Simulation summary

Compound, Symmetry, Theory, Remark, Result, measured
Ti4MoTe4, "I4/m, No. 87", r²SCAN, -, highest magnetic moment on any atom 0.84 μB; saturation magnetization 0.00 T; Fermi-level spin polarization magnitude 0.00 %; energy of the lowest non-ferromagnetic order relative to the ferromagnetic state -52 meV per magnetic atom, -
Sr5V3O13, "P6_3/m, No. 176", r²SCAN, -, highest magnetic moment on any atom 0.89 μB; saturation magnetization 0.00 T; energy of the lowest non-ferromagnetic order relative to the ferromagnetic state -5 meV per magnetic atom, -
Sr3FeTiO7, "I4mm, No. 107", r2SCAN+U, the magnetic order is undecided, highest magnetic moment on any atom 3.49 μB; saturation magnetization 0.31 T; Fermi-level spin polarization magnitude 100 %; energy of the lowest non-ferromagnetic order relative to the ferromagnetic state 0.0 meV per magnetic atom, -
Li7Mo12S16, P1, r²SCAN, the magnetic order is undecided, highest magnetic moment on any atom 0.15 μB; saturation magnetization 0.01 T; Fermi-level spin polarization magnitude 25 %; energy of the lowest non-ferromagnetic order relative to the ferromagnetic state 0.0 meV per magnetic atom, -
Ti3Mn2Au, "P-3m1, No. 164", r²SCAN, -, highest magnetic moment on any atom 3.20 μB; saturation magnetization 0.30 T; Fermi-level spin polarization magnitude 34 %; energy of the lowest non-ferromagnetic order relative to the ferromagnetic state 118 meV per magnetic atom, -
Sr2NdRuO6, "C2/m, No. 12", r2SCAN+rVV10, 4f moments left out, highest magnetic moment on any atom 1.61 μB; saturation magnetization 0.00 T; energy of the lowest non-ferromagnetic order relative to the ferromagnetic state -33 meV per magnetic atom, -
YSi2 (yttrium disilicide), "I4/mmm, No. 139", r²SCAN, the magnetic order is undecided, highest magnetic moment on any atom 0.24 μB; saturation magnetization 0.10 T; Fermi-level spin polarization magnitude 22 %; energy of the lowest non-ferromagnetic order relative to the ferromagnetic state 3 meV per magnetic atom, -
AgZn16Si15O48, "P1, No. 1", r²SCAN, the magnetic order is undecided, highest magnetic moment on any atom 0.43 μB; saturation magnetization 0.01 T; energy of the lowest non-ferromagnetic order relative to the ferromagnetic state 0.0 meV per magnetic atom, -
Sr17ScCu18P18, "P-3m1, No. 164", r²SCAN, the magnetic order is undecided, highest magnetic moment on any atom 0.10 μB; saturation magnetization 0.00 T; Fermi-level spin polarization magnitude 19 %; energy of the lowest non-ferromagnetic order relative to the ferromagnetic state -5 meV per magnetic atom, -
SrCoO3 (strontium cobaltite), "C2/m, No. 12", r²SCAN, -, highest magnetic moment on any atom 0.88 μB; saturation magnetization 0.20 T; energy of the lowest non-ferromagnetic order relative to the ferromagnetic state 4 meV per magnetic atom, "SrCoO3 (cubic perovskite, Pm-3m): ordered moment 2.1 μB (polycrystal, for Co, electrochemical synthesis), saturation moment per atom 0.5 μB"
Sc7Ru2Te2, Imm2, r2SCAN+rVV10, the magnetic order is undecided, highest magnetic moment on any atom 0.37 μB; saturation magnetization 0.00 T; Fermi-level spin polarization magnitude 0.00 %; energy of the lowest non-ferromagnetic order relative to the ferromagnetic state -2 meV per magnetic atom, -
CaIrBe, "P4/nmm, No. 129", r2SCAN+rVV10, the magnetic order is undecided, highest magnetic moment on any atom 0.01 μB; saturation magnetization 0.02 T; Fermi-level spin polarization magnitude 1 %, -
MnAl3, I4/mmm, r²SCAN, -, highest magnetic moment on any atom 2.91 μB; saturation magnetization 0.00 T; Fermi-level spin polarization magnitude 0.00 %; energy of the lowest non-ferromagnetic order relative to the ferromagnetic state -41 meV per magnetic atom, -
CsUF6 (cesium hexafluorouranate(V)), "R-3, No. 148", r2SCAN+rVV10, the magnetic order is undecided, highest magnetic moment on any atom 0.87 μB; saturation magnetization 0.08 T; energy of the lowest non-ferromagnetic order relative to the ferromagnetic state 0.0 meV per magnetic atom, -
La13Ga2, P-1, r²SCAN, the magnetic order is undecided, highest magnetic moment on any atom 0.12 μB; saturation magnetization 0.01 T; Fermi-level spin polarization magnitude 4 %, -
Ta3MoS8, Cm, r2SCAN+rVV10, -, highest magnetic moment on any atom 0.32 μB; saturation magnetization 0.00 T; Fermi-level spin polarization magnitude 0.00 %; energy of the lowest non-ferromagnetic order relative to the ferromagnetic state -33 meV per magnetic atom, -
Ba15CaCu8O24, C2, r2SCAN+U, -, highest magnetic moment on any atom 0.50 μB; saturation magnetization 0.00 T, -
PuTe3, "Cmcm, No. 63", r2SCAN+rVV10, the magnetic order is undecided, highest magnetic moment on any atom 4.93 μB; saturation magnetization 0.46 T; Fermi-level spin polarization magnitude 54 %; energy of the lowest non-ferromagnetic order relative to the ferromagnetic state 1 meV per magnetic atom, -
UAu2, "P6/mmm, No. 191", r²SCAN, -, highest magnetic moment on any atom 2.39 μB; saturation magnetization 0.00 T; Fermi-level spin polarization magnitude 0.00 %; energy of the lowest non-ferromagnetic order relative to the ferromagnetic state -66 meV per magnetic atom, "ordered moment 1 μB (for U, 2 K, magnetometry and neutron diffraction)"
Ca5Sb3, "P6_3/mcm, No. 193", r2SCAN+rVV10, the magnetic order is undecided, highest magnetic moment on any atom 0.07 μB; saturation magnetization 0.05 T; Fermi-level spin polarization magnitude 22 %, -
FeO, C2/m, HSE, -, highest magnetic moment on any atom 3.39 μB; saturation magnetization 0.00 T; energy of the lowest non-ferromagnetic order relative to the ferromagnetic state -54 meV per magnetic atom, "FeO (Fm-3m): ordered moment 4.03 μB (for Fe, for the composition Fe₀.₉₉O, at 8 K, by neutron diffraction, on a powder)"
Ba2NpMoO6, "I4/m, No. 87", r²SCAN, -, highest magnetic moment on any atom 2.47 μB; saturation magnetization 0.00 T; energy of the lowest non-ferromagnetic order relative to the ferromagnetic state -22 meV per magnetic atom, -
Fe3Pd4, "C2/m, No. 12", r²SCAN, -, highest magnetic moment on any atom 3.29 μB; saturation magnetization 1.26 T; Fermi-level spin polarization magnitude 55 %; energy of the lowest non-ferromagnetic order relative to the ferromagnetic state 20 meV per magnetic atom, -
Ce2Ru3Ir3B4, P6/mmm, r²SCAN, -, highest magnetic moment on any atom 0.63 μB; saturation magnetization 0.10 T; Fermi-level spin polarization magnitude 59 %; energy of the lowest non-ferromagnetic order relative to the ferromagnetic state 5 meV per magnetic atom, -
FeCo4Al3, "P4/mmm, No. 123", r²SCAN, the magnetic order is undecided, highest magnetic moment on any atom 3.03 μB; saturation magnetization 0.70 T; Fermi-level spin polarization magnitude 45 %; energy of the lowest non-ferromagnetic order relative to the ferromagnetic state 0.0 meV per magnetic atom, -
Ti2Ga, "P6_3/mmc, No. 194", r²SCAN, -, highest magnetic moment on any atom 1.05 μB; saturation magnetization 0.18 T; Fermi-level spin polarization magnitude 24 %; energy of the lowest non-ferromagnetic order relative to the ferromagnetic state 36 meV per magnetic atom, -
ScMoO2, "C2/c, No. 15", r2SCAN+U, -, highest magnetic moment on any atom 2.13 μB; saturation magnetization 0.00 T; energy of the lowest non-ferromagnetic order relative to the ferromagnetic state -567 meV per magnetic atom, -
GdO(NO2), Cmme, r2SCAN+rVV10, -, highest magnetic moment on any atom 6.85 μB; saturation magnetization 0.00 T; energy of the lowest non-ferromagnetic order relative to the ferromagnetic state -5 meV per magnetic atom, -
CoThCl, "R-3m, No. 166", r2SCAN+rVV10, -, highest magnetic moment on any atom 0.44 μB; saturation magnetization 0.00 T; Fermi-level spin polarization magnitude 0.00 %; energy of the lowest non-ferromagnetic order relative to the ferromagnetic state -37 meV per magnetic atom, -
Y3N2, "R-3m, No. 166", r²SCAN, the magnetic order is undecided, highest magnetic moment on any atom 0.10 μB; saturation magnetization 0.02 T; Fermi-level spin polarization magnitude 9 %; energy of the lowest non-ferromagnetic order relative to the ferromagnetic state 2 meV per magnetic atom, -
"hausmannite (manganese(II,III) oxide)", -, r²SCAN, -, highest magnetic moment on any atom 3.91 μB; saturation magnetization 0.00 T; energy of the lowest non-ferromagnetic order relative to the ferromagnetic state -84 meV per magnetic atom, "ordered moment 4.34 μB (hausmannite, for Mn, 4.7 K, tetrahedral A site), saturation magnetisation 0.274 T (body-centred tetragonal, 0 K)"
Li2CoO2, "P-3m1, No. 164", r²SCAN, -, highest magnetic moment on any atom 2.58 μB; saturation magnetization 0.00 T; energy of the lowest non-ferromagnetic order relative to the ferromagnetic state -1 meV per magnetic atom, -